Computed values

According to MS1, trigonal Hf<sub>2</sub>V<sub>4</sub>CN<sub>5</sub> (space group P3m1) (fixed Hf<sub>2</sub>Ti<sub>4</sub>CN<sub>5</sub> cell) has an average DOS within approximately ±0.4 eV of the Fermi level of 0.641 states/eV per atom. At the PET-MAD-S 1.6 (machine-learned potential) level, Sc2InN3 (space group P-3m1) (-1.2% biaxial strain in the (0001) plane) shows an E<sub>strained</sub> − E<sub>unstrained</sub> of 4.958 meV/atom and an average in-plane normal stress (+ tensile, − compressive) of -5.785 GPa. At the DFT-PBEsol level, BeZn3SeTe3 (space group Amm2) shows a bulk modulus B of 56 GPa. According to DFT (r2SCAN), cubic calcium hexafluoroplumbate(IV) (space group Fm-3m) (at 2 GPa) has an ε(0) of 5.3. According to DFT (r2SCAN), orthorhombic HgPbTeSe (space group Pmm2) has a volume per atom of 37.8 Å^3/atom. At the PET-MAD-S 1.6 (machine-learned potential) level, monoclinic molybdenum diarsenide (space group C2/m) (+6.75% shear, axes [001] and [010]) shows an E<sub>strained</sub> − E<sub>unstrained</sub> of 20.17 meV/atom and a shear component of the stress tensor of 5.547 GPa. According to N12, rock-salt TaC (space group Fm-3m) (+1.6% biaxial strain in the (110) plane) (remark: doubtful) has an E<sub>strained</sub> − E<sub>unstrained</sub> of 11.38 meV/atom. At the DFT-PBEsol level, MgAgPtZn (space group F-43m) shows a stiffness matrix element C44 of 73.11 GPa, a directionally averaged bare plasma frequency of 7.936 eV, a directionally averaged resistivity–mean free path product of 8.689 10⁻¹⁶ Ω m² and a Poisson's ratio (Hill) of 0.393. According to DFT (LDA), Ta3VRh4 (space group I4/mmm) has a formation energy from the elements of -0.44 eV atom⁻¹. According to DFT-PBEsol, rhombohedral Cd<sub>2</sub>YAsO<sub>6</sub> (space group R3) has an ε(0) of 20.5. According to DFT (LDA), magnesium aluminium oxide spinel has a calculated electronic band gap of 5.37 eV. At the LAK level, BeCu2 (space group I4/mmm) shows a volume per atom of 10.6 Å^3/atom. According to DFT-PBEsol, rhombohedral LaBiScAlO<sub>6</sub> (space group R3) has a hole eff. mass (directional harmonic avg.) of 2.129 m₀, a shear modulus (VRH average) of 81.73 GPa, an isotropic Young's modulus in the Voigt–Reuss–Hill (VRH) scheme of 209.2 GPa, a stiffness matrix element C11 of 290.8 GPa and a stiffness matrix element C12 of 121.0 GPa. According to DFT (r2SCAN), tetragonal WRu<sub>2</sub>In (space group P4/mmm) has a formation energy from the elements of -0.01 eV atom⁻¹. At the DFT (r2SCAN) level, tetragonal LaRu<sub>2</sub>Sb<sub>2</sub> (space group I4/mmm) shows a resistivity ρ at 300 K of 29.7 μΩ-cm. At the LC-ωPBE level, zincblende magnesium telluride shows a calculated electronic band gap of 7.84 eV. In the lab, MgTe (F-43m) shows a band gap of 3.67 eV (2 K). According to SOGGA, orthorhombic ZrGa<sub>2</sub> (space group Cmcm) has an average DOS within approximately ±0.2 eV of the Fermi level of 0.604 states/eV per atom. At the DFT-PBEsol level, tetragonal Al<sub>2</sub>B<sub>3</sub>N<sub>5</sub> (space group I-4m2) (biaxial ε<sub>∥</sub> = +1%, (100) plane) shows a lowest q = 0 optical phonon frequency ν<sub>opt</sub> (minus sign if imaginary) of 206.9 cm-1. According to vdW-DF3-opt2, orthorhombic boron nitride (space group Fmm2) (+5.4% shear, axes [001] and [010]) has a calculated minimum vertical band gap of 4.486 eV. Measurements on BN (hexagonal (layered), P63/mmc) find a smallest direct gap of 6.42 eV (film, 300 K, photocurrent excitation spectroscopy). According to HISS, Au3SnBiSb (space group Cmcm) (remark: doubtful: the cell and its end members may not have kept one structure) has a ΔH<sub>mix</sub> relative to Au<sub>3</sub>SnSb<sub>2</sub> (I4/mmm) and Au<sub>3</sub>SnBi<sub>2</sub> (I4/mmm) of 2.247 meV/atom. At the MACE-MPA-0 (machine-learned potential) level, ScAlN2 (space group R-3m) (+6.75% shear strain between [1-100] and [11-20]) shows an E<sub>strained</sub> − E<sub>unstrained</sub> of 22.05 meV/atom and a shear component of the stress tensor of 10.41 GPa. At the SevenNet-0 (machine-learned potential) level, rhombohedral Sc<sub>3</sub>C<sub>2</sub> (space group R-3m) shows a stiffness matrix element C44 of 18.47 GPa, a Poisson's ratio (Hill) of 0.249, a polycrystalline P-wave velocity of 5.750 km/s, a polycrystalline shear wave velocity of 3.325 km/s and a Debye characteristic temperature from elastic data of 433.9 K. At the PET-OMat-S (machine-learned potential) level, orthorhombic TiSi<sub>3</sub>C<sub>4</sub> (space group Amm2) shows a volume per atom of 11.2 Å^3/atom. According to DFT-PBEsol, monoclinic Sn<sub>4</sub>PbGeSi<sub>2</sub> (space group Cm) (remark: without LO-TO splitting) has a maximum zone-center phonon frequency (no LO-TO splitting) of 360 cm-1. At the optB88-vdW level, trigonal Pb<sub>3</sub>Sn<sub>3</sub>S<sub>2</sub>Se<sub>4</sub> (space group P-3m1) (remark: doubtful: it includes the strain energy of another functional's geometry) shows a formation energy from the elements of -0.59 eV atom⁻¹. At the hybrid DFT (HSE06) level, HfNb3Se6 (space group R-3) shows a density of 6.482 g cm⁻³, an average nearest-neighbor distance of 2.564 Å, a cell length a of 9.642 Å, a c lattice constant of 17.77 Å and a mean radius of the first coordination shell around the selenium site of 2.655 Å. According to MACE-MPA-0 (machine-learned potential), monoclinic Ca<sub>2</sub>NiN<sub>2</sub> (space group C2/m) (remark: without LO-TO splitting) has a maximum zone-center phonon frequency (no LO-TO splitting) of 509 cm-1. At the PET-MAD-S 1.6 (machine-learned potential) level, Ba2SrMgAg2 (space group I4/mmm) shows a shear modulus (VRH average) of 12.85 GPa, an isotropic Young's modulus in the Voigt–Reuss–Hill (VRH) scheme of 33.11 GPa, a maximum phonon frequency at Γ (simulation cell) of 162.4 cm-1, a ΔH<sub>mix</sub> relative to Ba<sub>3</sub>MgAg<sub>2</sub> (P4/mmm) and Sr<sub>3</sub>MgAg<sub>2</sub> (P4/mmm) of 1.485 meV/atom, a Poisson's ratio (Hill) of 0.289 and a polycrystalline P-wave velocity of 2.991 km/s. At the AM05 level, monoclinic Ba<sub>4</sub>SbICl<sub>4</sub> (space group Cm) shows a calculated electronic band gap of 1.66 eV. According to DFT (r2SCAN), orthorhombic MgV<sub>2</sub>O<sub>5</sub> (space group Cmcm) has a magnetic moment of 0.25 μB per atom. According to AM05, orthorhombic Ti<sub>2</sub>IrSi<sub>2</sub> (space group Immm) has a formation energy from the elements of -0.89 eV atom⁻¹. According to PET-OMAD-S (machine-learned potential), orthorhombic GeSi<sub>3</sub> (space group Fmm2) (remark: without LO-TO splitting) has a maximum zone-center phonon frequency (no LO-TO splitting) of 485 cm-1. In the lab, Si0.75Ge0.25 (diamond-type random alloy, Fd-3m) shows a highest zone-centre phonon of 502 cm⁻¹ (film, 300 K, Raman scattering).